First-principles data

With HSE06, we obtain for orthorhombic Ag₃SF₂ (Immm) a calculated E_gap of 0.0 eV.
With HSE12s, we obtain for monoclinic PdB₂F₈ (C2/m) (remark: doubtful: a missing or small moment may come from starting with too little spin, or none) a calculated E_gap of 3.3 eV.
With r²SCAN, we obtain for TiSi3C4 (Amm2) a calculated E_gap of 1.8 eV.
Calculations on orthorhombic Mg₂Pb₃S₃Se₂ (Imm2) (-1% biaxial strain parallel to (001)) with vdW-DF2 yield a calculated E_gap of 0.6 eV.
With HSE06+D3(BJ), we obtain for trigonal Ti₃SeTe₅ (P3m1) ([11̄00], [112̄0] shear strain component = +3%) a calculated E_gap of 0.0 eV.
With LDA, we obtain for monoclinic Cr₂AlInSe₆ (Cm) (FM ordering) a calculated E_gap of 0.4 eV.
With r²SCAN, we obtain for SnBr4 (C2/c) (at 8 GPa) a calculated E_gap of 2.5 eV.
With HSE06, we obtain for hexagonal KBaAs (P6̄2m) a calculated E_gap of 1.2 eV.
Calculations on tetragonal Cu₅Zn₄In (P4/mmm) (ε_[110] = -0.8%, uniaxial) with HSE06 yield a calculated E_gap of 0.0 eV.
Calculations on gamma-TaNO (+1.6% biaxial strain parallel to (100)) with WC yield a calculated E_gap of 2.0 eV. When unstrained TaNO (C2/m) is measured, the band gap is 2.03 eV (powder, optical).
With r²SCAN, we obtain for rhombohedral InSbS₂ (R3m) a calculated E_gap of 0.6 eV.
With HSEsol, we obtain for trigonal LaAgSeSO₈ (P3m1) a calculated E_gap of 4.8 eV.
Calculations on monoclinic C₄H₃Cl₂NS (P2₁/c) (at a pressure of 1.5 GPa) with HSE06+D3(BJ) yield a calculated E_gap of 4.1 eV.
Calculations on ScInAlN3 (P3m1) (-2.4% uniaxial strain along [0001]) with LDA yield a calculated E_gap of 1.2 eV.
Calculations on tetragonal WRu₈ (I4/mmm) ([001], [110] shear strain component = +4.5%) with HSE06 yield a calculated E_gap of 0.0 eV.
Calculations on VNO2F6 (Cmmm) with HSE06+D3 yield a calculated E_gap of 5.1 eV.